Simulation summary

compound & space group & system & method & remark & result & measured \\
\hline
HfTiN2 & C2/m & +3% biaxial strain in the (100) plane & PBEsol & - & density of states within about 0.2 eV of the Fermi level 0.400 states/eV per atom; energy relative to the unstrained cell 28.17 meV/atom; mean in-plane stress, positive in tension 14.29 GPa & - \\
magnesite (magnesium carbonate) & - & - & revPBE & - & calculated smallest direct gap 5.779 eV & - \\
FeLaO₆SrTi & #216 & - & r2SCAN & - & formation energy -3.12 eV/atom & - \\
FeGeO₄Zn & #62 & - & r2SCAN & - & largest spin moment on one atom 3.660 μB & - \\
CCr₂MoN₂ & #38 & at p = 2 GPa & PBEsol & - & longest distance from N to its first shell of neighbours 2.108 Å; change in volume -0.530 % & - \\
TiWAl2Co2 & Imm2 & - & r2SCAN & doubtful: it includes the strain energy of another functional's geometry & formation energy -0.25 eV/atom & - \\
ordered Ge₀.₅Si₀.₅O₂ & #65 & +1.5% equibiaxial strain in (001), other strain components zero & rigid-ion Morse (force field) & - & lowest optical phonon at the zone centre (negative if imaginary) 177.8 cm⁻¹ & - \\
AlGa₂N₄Sc & #6 & - & LDA & doubtful: it includes the strain energy of another functional's geometry & formation energy -1.30 eV/atom & - \\
ordered Sc₀.₈Ga₀.₂N & #139 & same cell size and shape as Sc₄InN₅ & PBE & doubtful: the gap is so narrow that the bands may be inverted & electron effective mass 0.24 m_e & - \\
PtZnAl4 & I422 & - & PET-OMAD-S (machine-learned potential) & - & volume 15.9 Å³/atom & - \\
BP & F-43m & on the lattice of BAs & rev-vdW-DF2 & - & bulk modulus 74 GPa & unstrained BP (zinc blende, F-43m): bulk modulus = 173 GPa (elastic measurements) \\
manganese metavanadate (MnV₂O₆) & #12 & at p = 16 GPa & LDA & - & magnetic moment 0.52 μB/atom & - \\